Computed values

Q: What does DFT-PBEsol give for cubic Cu₂Ni(1 1 0) [Fm3̄m] (11.4 Å thick film)?
A: The calculated band gap is 0.00 eV.

Q: What does DFT-PBEsol give for a (0001) film of TaCo3 (about 10 Å thick)?
A: The calculated band gap is 0.00 eV.

Q: What does HSE06@PBE give for monoclinic F₂HNa₃(1 0 0) [C2/m] (10.0 Å thick film)?
A: The calculated band gap is 4.47 eV.

Q: What does hybrid DFT (HSE06) give for FeSi-type GeRu(0 0 1) (9.7 Å thick film)?
A: The calculated band gap is 0.00 eV.
Experimentally, bulk GeRu (B20 cubic, P213) has a band gap of 0.15 eV (ceramic, electrical resistivity).

Q: What does hybrid DFT (HSE06) give for a sheet of TiSn3S7Se [Cm] (2 layers)?
A: The calculated band gap is 1.32 eV.

Q: What does DFT-PBE give for the (11-20) surface of alpha-LiAlO2 [R-3m] (12.7 Å film)?
A: The calculated band gap is 3.57 eV.

Q: What does hybrid DFT (HSE06) give for a sheet of CdCl2 [R-3m] (1 layer)?
A: The calculated band gap is 5.16 eV.
In the lab, bulk CdCl2 (R-3m) shows a band gap of 6.4 eV (single crystal, near-normal-incidence reflectance).

Q: What does DFT-PBEsol give for B1 PbSe(0 0 1) (12.3 Å thick film)?
A: The calculated band gap is 0.84 eV.
Measurements on bulk PbSe (halite, Fm-3m) find a band gap of 0.27 eV.